crystal  symmetry  case  method  remark  result  experimental value
rutile nickel(II) fluoride  -  -  PET-OMat-S (machine-learned potential)  -  Voigt–Reuss–Hill shear modulus 45.59 GPa; Hill-averaged Young's modulus 120.1 GPa; Poisson's ratio (Voigt–Reuss–Hill average) 0.317; polycrystalline longitudinal sound velocity 6.045 km/s; transverse wave speed c_T in a polycrystalline solid 3.131 km/s; elastic Debye temperature θ_D 462.2 K  shear modulus 45.9 GPa (rutile, 300 K, Hill average from single-crystal elastic constants, ultrasonic pulse), Poisson's ratio 0.331 (rutile, 300 K, Hill average from single-crystal elastic constants, ultrasonic pulse), longitudinal speed of sound 6.147 km/s (rutile, 300 K, isotropic Hill average from single-crystal elastic constants, ultrasonic pulse), transverse speed of sound 3.088 km/s (rutile, 300 K, isotropic Hill average from single-crystal elastic constants, ultrasonic pulse), Debye temperature 459 K (single crystal, from elastic constants)
Ta5TiC6  C2/m  +3% biaxial strain in the (001) plane  optB88-vdW  -  D(E) averaged from about 0.4 eV below to about 0.4 eV above E_F 0.337 states/eV per atom  -
lead zirconium titanium oxide Pb3ZrTi2O9  Cmm2, No. 35  -  MACE-MPA-0 (machine-learned potential)  -  Voigt–Reuss–Hill shear modulus 33.11 GPa; Hill-averaged Young's modulus 85.45 GPa  -
ordered MoS0.25Se0.25Te1.5  Pm, No. 6  -  r2SCAN+rVV10  doubtful: it includes the strain energy of another functional's geometry  ΔE_f -0.4 eV per atom  -
InB5N6  P3m1, No. 156  -  PBE  -  D(E) averaged from about 0.4 eV below to about 0.4 eV above E_F 0.128 states/eV per atom  -
InSn4 intermetallic  Ccce, No. 68  -  TPSS  -  computed energy band gap 0.0 eV  -
AuSbSe2  P3m1  -  PBEsol  -  theoretical density 6.942 g/cm^3; mean distance to the closest neighbouring atom 2.581 angstrom; cell parameter a 4.632 angstrom; unit-cell edge length c 6.136 angstrom; average distance from the Au site to its 5 nearest neighbors 2.858 angstrom  -
cubic perovskite BTO  -  external pressure of 4.5 GPa  rigid-ion Morse (force field)  -  cell volume per atom 12 Å^3/atom  BaTiO3 (Pm-3m) at ambient pressure: volume 12.86 Å³/atom (diffraction)
niobium nitride  I41md, No. 109  -  SevenNet-l3i5 (machine-learned potential)  -  B_0 266 GPa  NbN (hexagonal epsilon-NbN, P63/mmc): bulk modulus 373.3 GPa (ceramic, 300 K, ultrasonic interferometry)
eta-AuSn4  Ccce, No. 68  -  r2SCAN  -  cell parameter a 6.588 angstrom; cell length b 11.91 angstrom; unit-cell edge length c 6.488 angstrom; theoretical density 8.764 g/cm^3; mean distance to the closest neighbouring atom 2.893 angstrom  a = 6.516 Å (298 K, Bond X-ray diffractometry, on the paper's own axes); AuSn4 (Aea2): density 8.931 g/cm³ (297.8 K, specific gravity of alloy at this composition)
ScSi2NbO8  I-4m2, No. 119  -  PBEsol  -  cell volume per atom 10 Å^3/atom  -
tin tungsten oxide SnWO5  Pm, No. 6  +1.2% uniaxial strain parallel to [001]  PBEsol  -  maximum first-shell bond length around oxygen 2.159 angstrom; mean strain normal to the load axis -0.127 %  -